First-principles data

FeTe<sub>2</sub>O<sub>5</sub>Br (space group P2<sub>1</sub>/c) by PBE+U => formation energy per atom -1.28 eV/atom
Mn<sub>3</sub>Al<sub>2</sub>Si<sub>3</sub>O<sub>12</sub> (space group Ia-3d) by SCAN => V/N 9.7 A^3/atom [observed: volume 9.77 Å³/atom (103 K, diffraction)]
CsTbCdSe<sub>3</sub> (space group Cmcm), on the r2SCAN+rVV10 structure by G0W0 from r²SCAN (remark: 4f levels left out) => theoretical direct band gap 3.70 eV [observed: band gap 2.6 eV (single crystal, (001) face)]
cesium nitrate (space group P3<sub>1</sub>) by HSEsol => formation energy per atom -1.07 eV/atom [observed: formation enthalpy -121.14 kcal/mol, or -1.0506 eV/atom (298 K)]